Computed values

monoclinic AgBi₂ClS₃ (space group P2₁/m), ε_biax = -2% in the (001) plane by PBEsol → theoretical lowest direct band-gap energy E_dir 1.309 eV
rhombohedral Al₃In₄N₇ (space group R3m) by HSE06 → theoretical lowest direct band-gap energy E_dir 2.487 eV, hole effective mass (harmonic mean over directions) 0.658 m_e
orthorhombic PbSe₃Ti (space group Amm2), at the lattice parameters of PbHfSe₃ by HSE06 → theoretical lowest direct band-gap energy E_dir 1.210 eV
SnZn5Se2Te4 (space group P3m1) by HSE06 → theoretical lowest direct band-gap energy E_dir 1.184 eV, hole effective mass (harmonic mean over directions) 0.350 m_e
CaNiF6 (space group R-3) by r2SCAN → theoretical lowest direct band-gap energy E_dir 2.240 eV
hexagonal SiO₂ (silicon dioxide) (space group P6₃22), [0001] axis strained uniaxially by -0.8% by RS-DDH → theoretical lowest direct band-gap energy E_dir 9.986 eV; vs lab value: unstrained SiO2 (P42/mnm): optical gap = 8.75 eV (single crystal, 290 K, optical absorption threshold)
tetragonal Se₅SnZn₄ (space group I4̄m2) by r2SCAN → theoretical lowest direct band-gap energy E_dir 1.386 eV
ilmenite-type zinc tin trioxide (space group R3̄) by PBE0@PBE → theoretical lowest direct band-gap energy E_dir 4.155 eV; vs lab value: band gap = 3.7 eV (powder, optical absorption)
Sn4H8N2S2 (space group C2/c), -1% biaxial strain in the (001) plane by rVV10 → theoretical lowest direct band-gap energy E_dir 1.240 eV
orthorhombic AgCNS (space group Pnnm), [001] axis strained uniaxially by -2% by GW (G0W0@r²SCAN) → theoretical lowest direct band-gap energy E_dir 3.905 eV
cubic Ba2BiTaO6 (space group Fm-3m) by PBEsol → theoretical lowest direct band-gap energy E_dir 2.462 eV; vs lab value: Ba2BiTaO6 (R-3): band gap = 3.2 eV (film, 40 nm, optical absorption)
tetragonal BaPbSr (space group P4/nmm) by HISS → theoretical lowest direct band-gap energy E_dir 0.533 eV, hole effective mass (harmonic mean over directions) 0.245 m_e, G_H 13.50 GPa, E_Hill 33.79 GPa, elastic stiffness coefficient c11 44.49 GPa, elastic stiffness coefficient c12 3.67 GPa
orthorhombic Ag₂GeHgS₄ (space group Pmn2₁), at the lattice parameters of Ag₂HgGeSe₄ by HSE12s → theoretical lowest direct band-gap energy E_dir 1.292 eV, median optical transition energy 5.537 eV
SrCaGeO4 (space group Cmcm) by PBEsol → theoretical lowest direct band-gap energy E_dir 2.958 eV
rhombohedral K₃SeTaTe₃ (space group R3m), [0001] axis strained uniaxially by +1% by WC → theoretical lowest direct band-gap energy E_dir 1.342 eV
Mo2O2ICl7 (space group P1), +1.5% biaxial strain in the (100) plane by vdW-DF2 → theoretical lowest direct band-gap energy E_dir 0.580 eV
MgPbSnTe3 (space group P3m1) by rMGGAC (remark: doubtful: the run may have ended in a false, metastable or unconverged electronic or spin state) → theoretical lowest direct band-gap energy E_dir 1.103 eV
triclinic HfO₁₆Ti₇ (space group P1), [001] axis strained uniaxially by -2% by GW (G0W0@r²SCAN) → theoretical lowest direct band-gap energy E_dir 3.842 eV
Rb2Ag2HfS4 (space group C222) by HSE06 → theoretical lowest direct band-gap energy E_dir 3.444 eV, hole effective mass (harmonic mean over directions) 0.820 m_e
trigonal Bi₂O₆U (space group P3̄m1) by HSE06 → theoretical lowest direct band-gap energy E_dir 2.982 eV
triclinic Cd₂Pb₄S₃Se₃ (space group P1) by M06-SX → theoretical lowest direct band-gap energy E_dir 1.906 eV
rhombohedral Hg₂MgSe₅Zn₂ (space group R3m), at the lattice parameters of CdHg₂Zn₂Se₅ by r²SCAN+rVV10 → theoretical lowest direct band-gap energy E_dir 0.343 eV
tetragonal CaTiO3 (space group I4/mcm), -1.5% biaxial strain in the (001) plane by PBEsol+U → theoretical lowest direct band-gap energy E_dir 2.939 eV; vs lab value: unstrained CaTiO3 (orthorhombic perovskite, Pnma): smallest direct gap = 3.5 eV (Gamma-Gamma, approximate)
monoclinic LaO₆Sr₂Ta (space group C2/m) by HSE06 → theoretical lowest direct band-gap energy E_dir 5.434 eV, hole effective mass (harmonic mean over directions) 2.998 m_e
trigonal Mg₃S₂Se₄Zn₃ (space group P3m1), P = 2 GPa by GLLB-SC → theoretical lowest direct band-gap energy E_dir 3.199 eV
MgZn2O3 (space group I-4m2), +2% biaxial strain in the (110) plane by GW (G0W0@PBEsol) → theoretical lowest direct band-gap energy E_dir 2.859 eV; vs lab value: MgZn2O3 (alloy, P63mc): band gap = 3.99 eV (film, optical transmission)
BaTiAs2O8 (space group P-3), +4.5% biaxial strain in the (0001) plane, other dimensions held by ωB97X → theoretical lowest direct band-gap energy E_dir 9.552 eV
monoclinic BaO₆Sr₂Zn₃ (space group C2) by LDA → theoretical lowest direct band-gap energy E_dir 2.268 eV
kyanite (Al₂O₅Si) (space group P1̄), [010] axis strained uniaxially by -1.5% by evGW0@r²SCAN → theoretical lowest direct band-gap energy E_dir 9.306 eV; vs lab value: unstrained Al2O5Si (kyanite, P-1): band gap = 9.4 eV (300 K, normal-incidence specular reflectance)
SnPtS2Te2 (space group P2/m) by HSE06 → theoretical lowest direct band-gap energy E_dir 0.704 eV
elpasolite Cs2KInF6 (space group Fm-3m) by HSE06 → theoretical lowest direct band-gap energy E_dir 7.998 eV
Bi12HfO20 (space group I23), +3.6% biaxial strain in the (001) plane, other dimensions held by HSE06 → theoretical lowest direct band-gap energy E_dir 3.829 eV